DFT results

[PBEsol] BaLa3Te4 (Cmmm): volume = 34 Å³/atom
[PBEsol] Co4Ni3Ru (Pmm2): longitudinal speed of sound in a polycrystal = 6.473 km/s, transverse speed of sound in a polycrystal = 3.595 km/s, elastic Debye temperature = 540.0 K
[mBEEF] FeGeNa2S4 (I-4): largest spin moment on one atom = 3.426 μB
[r2SCAN] Fe5Mn2Ni3 (P2/m), neutral vacancy on the nickel sublattice (next to 8 Fe and 4 Ni), supercell of 40 atoms: density of states within about 0.4 eV of the Fermi level = 0.658 states/eV per atom, spin polarisation near the Fermi level = -53.67 %, net spin moment of the cell = 93.9 μB, largest spin moment on one atom = 3.530 μB
[r2SCAN] ε-Ag3Sn (Pmmn): lattice constant a = 4.822 Å, lattice constant b = 6.007 Å, lattice constant c = 5.205 Å, density = 9.744 g/cm³, mean distance to the nearest neighbour = 2.956 Å, shortest distance between two atoms = 2.949 Å; vs lab value: a = 4.78, b = 5.968, c = 5.184 Å (diffraction, on the paper's own axes), density = 9.83 g/cm³ (aged filings)
[r2SCAN] N4TaTi2Zr (P2/m), oxygen on the nitrogen site (next to 2 Ta, 3 Ti and 1 Zr), 1 out of 16: substitution energy = -1.6 eV
[PBEsol] BaO8Si2U (Cmcm), neutral hydrogen in an interstitial position, 24-atom supercell, referenced to the pure elements: formation energy = 2.3 eV
[GW (G0W0 from PBE)] CoSiV (F-43m): calculated band gap = 0.9 eV